SiGe (P-6m2), (11-20) surface, 5.9 Å film, hydrogen-capped | r²SCAN | excess energy per unit surface area vs. the bulk and free H2 molecules: 0.237 J m-2
Ni5Pd, (100) thin film, approx. thickness: 8 Å, orientation: {110} (parent cubic basis), substitution: Pt for outermost Ni | GGA-PBEsol | mean nearest-neighbour distance: 2.433 Å | z_max − z_min of the atomic positions: 6.626 Å | nearest-neighbour distance from a substitution site to the rest of the slab: 2.508 Å
NaSnP (P63mc), (11-20) surface, 7.7 Å film | r²SCAN (remark: doubtful: it includes the strain energy of another functional's geometry) | specific surface energy: 0.65 J m-2
L21 InMnNi2 | GGA-PBE | a: 6.051 Å | D_calc: 8.610 g/cc | mean nearest-neighbour distance: 2.620 Å | shortest nearest-neighbor distance: 2.620 Å; vs measured: a = 6.069 Å (cubic L2_1 austenite, powder, 300 K, XRD)
rhombohedral ordered Ga1.5Al0.5O3 (R3, #146), neutral gallium vacancy defect (site 2 of 3), supercell of 40 atoms | r2SCAN+D4 | M_tot per cell: 3 μB | maximum local spin moment: 0.565 μB
In5Al3P8 (R3m), neutral In vacancy (site 3 of 5), 48-atom cell | GGA-PBEsol (remark: doubtful: the moment doesn't fit the electron count, so bands are partly filled on this k-mesh) | calculated widest DOS gap near the Fermi level E_F: 0.498 eV | calculated E_gap (HOMO-LUMO): 0.000 eV
orthorhombic RbTeTl (010) surface (Pnma, #62), 5.1 Å thick film | r2SCAN+D3(BJ) | VBM depth below vacuum: 2.92 eV
Ti3IrSi4 (Pm), neutral Ti vacancy (site 2 of 3), 32-atom cell, from the pure elements | PET-OMAD-S (machine-learned potential) | formation enthalpy: 1.90 eV
vacancy-ordered double perovskite cesium hexachloroplatinate | GGA-PBEsol | average electronic part of the relative permittivity: 3.245 | static refractive index n(0) averaged over directions: 1.801 | birefringence Δn (n_e − n_o): 0.000; vs measured: refractive index 1.757 (on a powder)
rhombohedral ordered HgSe0.5Te0.5 (R3m, #160) | PBEsol+U | calculated E_gap (HOMO-LUMO): 0.000 eV
cubic ordered Ta0.5Nb0.5Co2 (F-43m, #216), zinc at the cobalt position, 1/16 substitution | GGA-PBEsol | a: 6.661 Å | average of the 6 shortest interatomic distances from the doping site: 2.379 Å | atomic volume change ΔΩ/Ω_0: 1.051 %
defect stannite zinc thiogallate | r²SCAN | calculated VBM–CBM gap: 2.53 eV
NaCl-type lanthanum antimonide | GGA-PBE | electronic density of states near the Fermi level (within about 0.4 eV): 0.185 states/eV per atom
trigonal MoS2Te2W (P3m1, #156), bismuth at the tungsten position, 1/4 substitution | optB88-vdW (remark: doubtful: it includes the strain energy of another functional's geometry) | substitution energy E_sub: 3.67 eV
Mg2Si (Fm-3m), (111) surface, 11.0 Å film | GGA-PBE | calculated VBM–CBM gap: 0.71 eV; vs measured: bulk Mg2Si (antifluorite, Fm-3m): band gap 0.77 eV (0 K, indirect)
orthorhombic B3NP2 (Cmc21, #36) | GFN1-xTB (tight binding) | electron band mass: 0.61 m₀
CdZnSeTe (P3m1), (11-20) surface, 4.3 Å film | SevenNet-l3i5 (machine-learned potential) | specific surface energy: 0.10 J m-2
D019 Mg0.25Cd0.75, indium at the cadmium position, 1/18 substitution | GGA-PBE (remark: doubtful) | electronic density of states near the Fermi level (within about 0.4 eV): 0.314 states/eV per atom
monoclinic Sb3ScSe2Te4 (Pm, #6) | PBE+D3(BJ) | ΔE_f: -0.49 eV/atom
ZrGeTe4 (Cmc21), (110) surface, 3.9 Å film | r²SCAN | E_vac − E_CBM: 3.76 eV
orthorhombic AuCoFe2 (Pmmm, #47) | EAM (force field) (remark: doubtful: it relaxed to a cell whose proportions differ from the given one's by over 8%; without LO-TO splitting) | top zone-centre optical mode: 244 cm-1
orthorhombic carbon dioxide (Ima2, #46) | GGA-PBEsol | a: 8.601 Å | unit-cell edge length b: 6.394 Å | unit-cell parameter c: 4.036 Å
monoclinic MoS6W2 (Cm, #8) | MACE-MPA-0+D3(BJ) (machine-learned potential) | ΔE_f: -0.97 eV/atom
1T-TiSe2 (P-3m1), sheet, 5 layers | SCAN | work function Φ: 5.48 eV
rhombohedral PbSe2SnTe (R3m, #160), neutral antisite lead on the tin sublattice, 35-atom supercell, referenced to the pure elements | LDA (remark: doubtful: it includes the strain energy of another functional's geometry) | formation enthalpy: 0.09 eV
rhombohedral indium monoselenide (R3m, #160), 2D slab, number of layers: 3 | HSE03 | E_vac − E_CBM: 4.42 eV; vs measured: InSe (layered, R3m): electron affinity 4.45 eV (few layers)
monoclinic ordered Mg0.8Zn0.2O (100) surface (C2/m, #12), 4.3 Å thick film | r²SCAN | E_vac − E_CBM: 3.67 eV
HfZr2N3 (I4/mmm), (110) surface, 4.6 Å film | LDA (remark: doubtful: it includes the strain energy of another functional's geometry) | specific surface energy: 1.99 J m-2
W3MoS8 (Pmm2), Sb substituting for S (site 1 of 4), 1 in 16 | PBE+D3(BJ) | a: 3.163 Å | unit-cell edge length b: 12.32 Å | unit-cell parameter c: 5.478 Å | average of the 3 shortest interatomic distances from the doping site: 2.768 Å | atomic volume change ΔΩ/Ω_0: 2.368 %
orthorhombic ditungsten carbide, neutral tungsten interstitial, supercell of 24 atoms | WC | electronic density of states near the Fermi level (within about 0.4 eV): 0.448 states/eV per atom
trigonal C5GeSi5Sn (P3m1, #156), bismuth at the silicon position (site 1 of 5), 1/20 substitution | r2SCAN+rVV10 (remark: doubtful: it includes the strain energy of another functional's geometry) | substitution energy E_sub: 5.24 eV
tetragonal MnPV (100) surface (P4/nmm, #129), 3.5 Å thick film | GGA-PBE | total magnetic moment per atom: 0.96 μB per atom